Computed values

When monoclinic ordered Zn0.5Cd0.5P2 (space group Pc, #7) is calculated with r2SCAN+D3(BJ)-ATM, the electron band mass is 0.54 mₑ.

We ran GGA-PBEsol on rhombohedral Ga3Al2P4N (space group R3m, #160) and found that its C44 is 43.20 GPa, its ν (Hill average) is 0.285, its hardness (Vickers, empirical estimate) is 6.968 GPa, its isotropic aggregate VP is 6.530 km/s, its polycrystalline shear wave velocity is 3.579 km/s and its Debye temperature from elastic constants is 449.3 K.

We ran PET-OMat-S (machine-learned potential) on SrAl2C2 (space group P-3m1) (-1% biaxial strain in the (0001) plane) and found that its elastic strain energy is 2.677 meV atom⁻¹ and its mean in-plane stress (negative in compression) is -3.036 GPa.

When tetragonal LaBiO2Te (space group I4mm, #107) (keeping the LaYO2Te lattice) is calculated with HSE, the calculated band gap is 1.57 eV.

When tetragonal Au5Sn2 (space group P4/mmm, #123) is calculated with HSE, the calculated band gap is 0.00 eV.

When tetragonal ZnS (zinc monosulfide) (space group P42/mnm, #136) is calculated with HISS+SOC, the calculated lowest direct bandgap is 4.021 eV. As measured, ZnS (sphalerite, F-43m) has a band gap of 3.7 eV (0 K).

We ran rVV10 on Sn3PtS4Se2Te2 (space group Cm) (remark: doubtful: the gap is so narrow that the bands may be inverted) and found that its electron band mass is 0.39 mₑ.

When cubic ordered Mg0.25Hg0.75Te (space group P-43m, #215) is calculated with GGA-PBEsol (remark: doubtful: the gap is so narrow that the bands may be crossed or inverted), the calculated lowest direct bandgap is 0.052 eV.

We ran r2SCAN+rVV10 on Cu3Au-type VPt3 (+1.5% uniaxial strain parallel to [001]) (remark: doubtful) and found that its magnetic moment per atom is 0.33 μB per atom. Measurements on unstrained VPt3 (Pm-3m) find a saturation moment per atom of 0.025 μB (4.2 K, high-field magnetization to 150 kOe).

When tetragonal AgInAt4 (space group I-4, #82) is calculated with AM05 (remark: doubtful: it includes the strain energy of another functional's geometry), the formation energy per atom is -0.50 eV per atom.

When orthorhombic TiSe2 (titanium(IV) selenide) (space group Pbcn, #60) (under biaxial strain of -0.8% in the (001) plane) is calculated with GFN1-xTB (tight binding) (remark: doubtful: it relaxed to a cell whose proportions differ from the given one's by over 8%), the DOS within ~0.4 eV of EF is 1.714 states/eV per atom, the elastic strain energy is 1.478 meV atom⁻¹ and the mean in-plane stress (negative in compression) is -1.011 GPa.

We ran GGA-PBEsol on rhombohedral GaCuOS (space group R-3m, #166) (keeping the ScCuOS lattice) and found that its calculated band gap is 0.00 eV.